Calculated properties

Sn<sub>2</sub>BaO<sub>3</sub> in C2/c, #15 / r²SCAN / ΔH<sub>f</sub> -1.97 eV per atom
InAl5AsSb5 in P3m1 / GGA-PBEsol / K<sub>0</sub> 54 GPa
CuNiRuTa in I-4m2, #119 / MACE-MPA-0 (machine-learned potential) / ΔH<sub>f</sub> -0.19 eV per atom
Rb<sub>3</sub>CsTeHI in Imm2, #44, shear strain of +3% between the [100] and [010] directions / r²SCAN / avg. NN distance r<sub>NN</sub> 3.208 Å / distance from tellurium to the closest atom in its first coordination shell 3.608 Å / maximum distance from Te to its first-shell neighbors 4.047 Å
Au3Zn2 in Immm / GGA-PBEsol / electronic density of states near the Fermi level (within about 0.2 eV) 0.244 states/eV per atom / Hill-averaged shear modulus G<sub>H</sub> 28.15 GPa / Young's modulus E in the Hill approximation 79.43 GPa / VRH Poisson's ratio 0.411 / aggregate compressional wave velocity V<sub>P</sub> 3.485 km s⁻¹ / v<sub>t</sub> (polycrystal) 1.358 km s⁻¹
CuNi<sub>2</sub>Ta in Pmmm, #47 / HSE / v<sub>t</sub> (polycrystal) 2.094 km s⁻¹ / Debye temperature (elastic) 302.3 K
MoV in Pm-3m, #221, superlattice with a 1 + 1 repeat / GGA-PBEsol / aggregate compressional wave velocity V<sub>P</sub> 6.287 km s⁻¹ / v<sub>t</sub> (polycrystal) 2.946 km s⁻¹ / Debye temperature (elastic) 409.8 K
Ti<sub>2</sub>LaSi<sub>2</sub>N in I4/mmm, #139 / HISS / lowest ω<sub>opt</sub>(Γ) (< 0 if imaginary) 101.8 1/cm
CdMgC<sub>2</sub>N<sub>4</sub> in R-3m, #166, superlattice with a 1 + 1 repeat / GGA-PBEsol / static ε<sub>r</sub> 10.1
Rh<sub>2</sub>Ba<sub>2</sub>Si<sub>3</sub>Ge<sub>3</sub> in C2, #5 / HSE / electronic density of states near the Fermi level (within about 0.2 eV) 0.347 states/eV per atom
Nb<sub>5</sub>TaHf<sub>2</sub>S<sub>12</sub> in P1, #1 / LC-ωPBE / theoretical bandgap 5.70 eV
Cd<sub>3</sub>MgS<sub>4</sub> in P3m1, #156 / r²SCAN (remark: doubtful) / lattice thermal conductivity κ<sub>L</sub> along c at 300 K 7.622 W/m-K
YAg5As in P4/mmm / HSE (remark: doubtful: it includes the strain energy of another functional's geometry) / ΔH<sub>f</sub> 0.01 eV per atom
SnPtPd<sub>2</sub> in P4/mmm, #123 / MACE-MPA-0 (machine-learned potential) / volume per atom 16.7 Å3/atom
ZrLiNO in P-6m2, #187 / r²SCAN / volume per atom 12.2 Å3/atom
OsNaKO<sub>4</sub> in I-4, #82 / r²SCAN / static ε<sub>r</sub> 4.7
CdP<sub>2</sub> in P6<sub>3</sub>/mmc, #194 / optB88-vdW / volume per atom 22.5 Å3/atom [expt.: CdP2 (Pna21): volume = 23.07 Å³/atom (diffraction)]
BSi<sub>2</sub>As in I-42d, #122 / HSE / unit-cell parameter a 5.071 Å / lattice constant c 10.02 Å / density ρ 3.657 g/cm3 / avg. NN distance r<sub>NN</sub> 2.112 Å / distance from arsenic to the closest atom in its first coordination shell 2.383 Å / maximum distance from As to its first-shell neighbors 2.383 Å
rock-salt ZrN, (111) plane strained biaxially by +3% / GGA-PBEsol / volume per atom 12.2 Å3/atom [expt.: unstrained ZrN (Fm-3m): volume = 11.99 Å³/atom (diffraction)]
CaSrSe<sub>6</sub> in P-4, #81 / TASK / theoretical E<sub>g</sub> (direct) 1.806 eV
AlGa<sub>6</sub>AsSb<sub>6</sub> in Imm2, #44, under uniaxial strain of -0.5% in the [100] direction / GGA-PBEsol / energy relative to the unstrained structure 0.187 meV per atom / uniaxial tensile stress (negative in compression) -0.433 GPa
CsIO<sub>3</sub> in R3m, #160 / GGA-PBEsol / ΔH<sub>f</sub> -1.08 eV per atom [expt.: CsIO3 (phase not stated): formation enthalpy = -525.9 kJ/mol, or -1.09 eV/atom (298 K)]
ThLi<sub>2</sub>Rb<sub>2</sub>O<sub>4</sub> in C2/m, #12, +2.25% biaxial strain in (010), no Poisson relaxation / GGA-PBEsol / static ε<sub>r</sub> 15.8
ZnNiTe in P4/nmm, #129 / MACE-MPA-0 (machine-learned potential) / volume per atom 18.3 Å3/atom